{"formula": "beta-silver aluminium oxide", "xc": "DFT-r2SCAN", "cell volume per atom [A^3/atom]": 13, "observed": "volume 12.73 Å³/atom (diffraction)"}
{"formula": "Sc4AlInN6", "sg": "Cmmm", "xc": "LDA (VWN)", "remark": "doubtful", "electron effective mass m* [m_0]": 0.24}
{"formula": "rhombohedral Ti2W3", "sg": "R-3m, No. 166", "case": "(0001) facet, 4.6 Å film", "xc": "DFT-r2SCAN", "average nearest-neighbour interatomic distance [Å]": 2.467, "film thickness t from the outermost nuclear positions [Å]": 3.306, "shortest interatomic distance d_min [Å]": 2.408}
{"formula": "tetragonal CuHfZr2", "sg": "P4/mmm, No. 123", "xc": "optB88-vdW", "remark": "doubtful: it includes the strain energy of another functional's geometry", "heat of formation [eV/atom]": -0.1}
{"formula": "tetragonal Pd5Zr3", "sg": "P4/mmm, No. 123", "case": "neutral antisite Zr on the Pd sublattice (site 2 of 3), 32-atom cell", "xc": "HSE03", "density of states within about 0.4 eV of the Fermi energy [states/eV per atom]": 0.565}
{"formula": "rhombohedral B2FeInO6", "sg": "R-3, No. 148", "case": "Al incorporated on the In sublattice, 1 in 4", "xc": "vdW-DF", "remark": "not the ground state", "total magnetization of the cell [μB]": 20, "maximum spin magnetic moment on a single atom [μB]": 4.101}
{"formula": "orthorhombic Cl2CrO2Tl", "sg": "Pmm2, No. 25", "case": "two-dimensional structure, 1 layer", "xc": "LDA+U", "net spin moment [μB per atom]": 0.5}
{"formula": "cubic AgCu2", "sg": "Fd-3m, No. 227", "case": "neutral missing Ag atom, 24-atom cell", "xc": "DFT (LDA)", "density of states within about 0.4 eV of the Fermi energy [states/eV per atom]": 0.313}
{"formula": "rhombohedral AsIPb2", "sg": "R3m, No. 160", "case": "neutral H interstitial, 28-atom cell, from the pure elements", "xc": "DFT-r2SCAN", "defect formation energy [eV]": 0.6}
{"formula": "tetragonal BaCaGe2Rh2", "sg": "P4mm, No. 99", "case": "neutral antisite Rh on the Ge sublattice (site 1 of 2), 24-atom cell, from the pure elements", "xc": "DFT-HSE06", "remark": "doubtful: it includes the strain energy of another functional's geometry", "defect formation energy [eV]": 1.9}
{"formula": "tetragonal CaO4Ru", "sg": "I41/amd, No. 141", "xc": "RS-DDH", "calculated widest gap in the density of states around E_F [eV]": 2.503, "calculated ε(lowest unoccupied) − ε(highest occupied) [eV]": 2.503, "maximum spin magnetic moment on a single atom [μB]": 0.910}
{"formula": "rhombohedral Ag2AuIn6Ni3Pd3", "sg": "R3, No. 146", "xc": "DFT-r2SCAN", "density [g cm⁻³]": 9.801, "average nearest-neighbour interatomic distance [Å]": 2.648, "lattice parameter a [Å]": 7.567, "lattice parameter c [Å]": 16.37, "mean Au–neighbor distance (11 nearest neighbors) [Å]": 2.871, "mean Ag–neighbor distance (11 nearest neighbors) [Å]": 2.875}